- TiSiC2 (P63mc, no. 186), (11-20)-plane biaxial strain: +1.6%: hybrid DFT (HSE06) calculated VBM–CBM gap 1.9 eV
- ordered Ga0.75Al0.25N (C2/m, no. 12): PET-OMat-S (machine-learned potential) atomic volume 9 Å^3/atom
- NbAs (I41md, no. 109): MACE-MPA-0 (machine-learned potential) modulus of rigidity (Hill average) 96.13 GPa, Young's modulus (Voigt–Reuss–Hill average) 244.1 GPa, second-order elastic constant C11 323.8 GPa, second-order elastic constant C12 144.9 GPa, second-order elastic constant C13 115.6 GPa, second-order elastic constant C33 225.5 GPa
- AgLiCl2 (R-3m, no. 166), ε_[0001] = -1%, uniaxial: DFT (PBEsol) atomic volume 18 Å^3/atom
- CoFe2Pd (P3m1, no. 156): r2SCAN+rVV10 atomic volume 13 Å^3/atom
- Mg2SO (P4/mmm, no. 123), (001)-plane biaxial strain: -1%: DFT (PBE) energy difference ΔE with respect to the unstrained lattice 1.929 meV per atom, average of the two in-plane principal stresses (tension taken as positive) -2.147 GPa
- ordered Sc0.6In0.4N (I4/mmm, no. 139), (001)-plane biaxial strain: +1.5%: DFT (PBE) (remark: without LO-TO splitting) highest-frequency Γ mode without LO–TO splitting 621 cm⁻¹
- In2Mg2O5 (C2/m, no. 12): DFT (PBE) (remark: doubtful) harmonic average of the effective mass of holes over crystal directions 1.595 m_0
- BiSbSe3, sheet, strained +1.2% along both in-plane axes: DFT-LDA lowest optical phonon frequency at Γ (imaginary shown as negative) 48.10 cm⁻¹
- LaSb5O12 (R-3m, no. 166), (0001)-plane biaxial strain: +1.2%: DFT (PBEsol) atomic volume 14 Å^3/atom [measured: unstrained LaSb5O12 (R-3m): volume 13.96 Å³/atom (293 K, diffraction)]
- B6Sb5N (P31m): MACE-MPA-0+D3(BJ) (machine-learned potential) atomic volume 16 Å^3/atom
- Nb5ZrN6 (R32, no. 155): PW91 DOS near E_F (about ±0.4 eV) 0.289 states/eV per atom
- MoTi3Si8 (C222, no. 21): optB86b-vdW enthalpy of formation -0.5 eV/atom
- PbZnSTe (P4/mmm), at 0.5 GPa: SCAN DOS near E_F (about ±0.2 eV) 0.309 states/eV per atom, Fermi velocity averaged over the Fermi surface 5.704 10⁵ m/s
- NbO2 (P42/mnm, no. 136), lattice fixed to that of VO2: DFT (PBE) DOS near E_F (about ±0.2 eV) 0.506 states/eV per atom
- ZrNbCN (P4/mmm), +1% biaxial strain in the (001) plane: LDA (VWN) calculated VBM–CBM gap 0.0 eV
- VW3Ta2C6 (Cm, no. 8): DFT (PBEsol) DOS near E_F (about ±0.4 eV) 0.534 states/eV per atom
- Cs2Ge2Cl3Br3 (Cm, no. 8): DFT (PBEsol) (remark: doubtful: the gap is so narrow that the bands may be inverted) harmonic average of the effective mass of holes over crystal directions 0.030 m_0
- BiY3O4Se2 (Amm2, no. 38), (010)-plane biaxial strain: -0.5%: DFT (r2SCAN) harmonic average of the effective mass of holes over crystal directions 0.650 m_0, energy difference ΔE with respect to the unstrained lattice 0.611 meV per atom, average of the two in-plane principal stresses (tension taken as positive) -0.915 GPa
- SnGeSi4 (P3m1, no. 156): DFT (PBE) (remark: doubtful: the gap is so narrow that the bands may be inverted) conduction-band effective mass 0.15 m_0
- Al2InScO6 (R3, no. 146), (11-20)-plane biaxial strain: +1%: MACE-MPA-0 (machine-learned potential) energy difference ΔE with respect to the unstrained lattice 1.876 meV per atom, average of the two in-plane principal stresses (tension taken as positive) 2.874 GPa
- w-AlN, (0001)-plane biaxial strain: -0.5%: DFT (PBE) lowest optical phonon frequency at Γ (imaginary shown as negative) 235.4 cm⁻¹
- Pt3TeSSe4, sheet: HSE06@PBE calculated min. direct gap 1.613 eV
- Ge4NH4Cl, sheet: DFT (PBEsol) (remark: doubtful) electron affinity (EA) 3.3 eV